Within DFT-PBE, In3P2As (space group I-4m2) is found to have a C$_{44}$ of 37.94 GPa, a Poisson's ratio from the Hill-averaged bulk and shear moduli of 0.277, a Vickers hardness (empirical model) of 4.358 GPa, a longitudinal wave speed c$_{L}$ in a polycrystal of 4.395 km/s, a transverse acoustic velocity v$_{T}$ in polycrystalline form of 2.439 km/s and a Debye temperature Θ$_{D}$ from the average sound velocity of 268.1 K.
Within DFT-PBE, Zn$_{2}$HgCdS$_{4}$ (space group #8) (-3% biaxial strain in the (100) plane, other dimensions held) is found to have a direction-averaged hole mass m$_{h}$ (harmonic mean) of 0.313 m0.
Within DFT-PBE, Au$_{3}$Co$_{3}$O$_{8}$ (space group #155) is found to have an a-axis length of 7.844 Å, a calculated density of 8.671 g/cm^3 and a mean NN distance of 1.918 Å.
BiLi$_{2}$SbS$_{4}$ (space group #51) (at 1.5 GPa) was studied in PET-OMat-S (machine-learned potential), where its average volume per atom equals 20.6 Å³/atom.
Al3NP2 (space group P3m1) (+3% biaxial strain in the (0001) plane) was studied in SevenNet-l3i5+D3(BJ) (machine-learned potential) (remark: without LO-TO splitting), where its highest phonon wavenumber at q = 0 (without LO–TO splitting) equals 634 cm-1.
Within rSCAN, Ge2N2O (space group Cmc21) (-3% biaxial strain in the (010) plane, other dimensions held) is found to have a calculated bandgap of 3.30 eV.
Ta$_{2}$SSe$_{3}$ (space group #6) was studied in PBE+D3(BJ), where its a-axis length equals 5.889 Å, its b-axis lattice constant equals 3.388 Å, its length of lattice vector c equals 6.499 Å, its calculated density equals 8.458 g/cm^3 and its mean NN distance equals 2.526 Å.
Within MACE-MPA-0 (machine-learned potential), c-hafnia is found to have a G$_{Hill}$ of 111.1 GPa, a modulus of elasticity (Hill average) of 289.9 GPa, a C$_{11}$ of 581.6 GPa, a C$_{12}$ of 81.11 GPa, a C$_{44}$ of 59.91 GPa and a Poisson's ratio from the Hill-averaged bulk and shear moduli of 0.305. As measured, HfO2 (P21/c) has a shear modulus of 109.2 GPa (powder, sonic resonance at room temperature) and a Young's modulus of 283.6 GPa (powder, sonic resonance at room temperature). As measured, HfO2 (phase not stated) has a Poisson's ratio of 0.2.
Sn$_{2}$Nb$_{3}$Ta$_{3}$ (space group #25) (+2% uniaxial strain along [100]) was studied in DFT-PBEsol, where its a-axis length equals 5.305 Å, its b-axis lattice constant equals 5.297 Å, its length of lattice vector c equals 5.216 Å, its calculated density equals 12.00 g/cm^3, its mean NN distance equals 2.683 Å and its minimum first-shell coordination distance d$_{min}$ of Nb equals 2.578 Å.
Within DFT-PBEsol, M'-yttrium tantalate (space group #13) (started as Pc) is found to have a calculated bandgap of 3.97 eV. When it is measured, the optical gap is 5.1 eV (at an unstated temperature, from absorption and luminescence, on a powder).
Li$_{2}$AuAsO$_{4}$ (space group #111) was studied in DFT-PBEsol, where its formation energy equals -1.31 eV atom⁻¹.
Within revPBE+D3(BJ), trigonal Se (space group P3221) is found to have a G$_{Hill}$ of 26.59 GPa, a modulus of elasticity (Hill average) of 63.63 GPa, a C$_{11}$ of 51.31 GPa, a C$_{12}$ of 9.90 GPa and a C$_{13}$ of 30.34 GPa. Experimentally, it has a shear modulus of 9.2 GPa (hexagonal, 300 K, Voigt-Reuss-Hill average of measured single-crystal constants), a Young's modulus of 24 GPa, a C11 of 19.8 GPa (at room temperature, on a single crystal), a C12 of 7.1 GPa (hexagonal, single crystal, 300 K) and a C13 of 20.2 GPa (single crystal).
Within DFT-PBEsol, In4SbAs3 (space group P-43m) is found to have a compression modulus of 52 GPa.
Within PET-MAD-S 1.6 (machine-learned potential), ZrNbPb$_{2}$O$_{6}$ (space group #123) (-1.5% biaxial strain in the (001) plane) is found to have a ΔE vs. the undeformed cell of 7.500 meV atom⁻¹ and an average of the two in-plane principal stresses (tension taken as positive) of -5.986 GPa.
Ni$_{3}$CoSi$_{8}$ (space group #47) was studied in DFT (LDA) (remark: doubtful), where its DOS within ~0.4 eV of E$_{F}$ equals 0.218 states/eV per atom.
Within rigid-ion Morse (force field), BaSrTi2O6 (space group P4/mmm) (remark: without LO-TO splitting) is found to have a highest phonon wavenumber at q = 0 (without LO–TO splitting) of 697 cm-1.
Sc$_{2}$MgGeO$_{6}$ (space group #14) (at 5 GPa) was studied in MACE-MPA-0 (machine-learned potential), where its average volume per atom equals 10.0 Å³/atom.
Within MACE-MPA-0+D3(BJ) (machine-learned potential), TiZrHfSiO$_{8}$ (space group #3) (-1% biaxial strain in the (100) plane) is found to have a ΔE vs. the undeformed cell of 1.690 meV atom⁻¹ and an average of the two in-plane principal stresses (tension taken as positive) of -2.230 GPa.
Within DFT-r2SCAN, tetrataenite (FeNi) is found to have an average volume per atom of 11.1 Å³/atom. Measurements on it find a volume of 11.49 Å³/atom (diffraction).
AlGa$_{2}$InSb$_{4}$ (space group #8) was studied in SevenNet-0 (machine-learned potential) (remark: without LO-TO splitting), where its highest phonon wavenumber at q = 0 (without LO–TO splitting) equals 285 cm-1.
Within DFT (LDA), MoNbN$_{2}$ (space group #164) (at 5 GPa) is found to have a ΔV/V$_{0}$ of -1.315 %.
Nb₂WHfO₈ (space group No. 12) was studied in PBE+U, where its DOS within ~0.4 eV of E$_{F}$ equals 0.529 states/eV per atom.
Within DFT-PBE, Al$_{2}$GaInSb$_{4}$ (space group #111) (remark: doubtful: the gap is so narrow that the bands may be inverted) is found to have a m$_{e}$* of 0.02 m0.
tetragonal thallium monoselenide was studied in DFT-PBE, where its compression modulus equals 21 GPa. In experiments on it, the bulk modulus is 26.8 GPa (TlSe type (TlSe I), polycrystal, 298 K, high-pressure X-ray diffraction).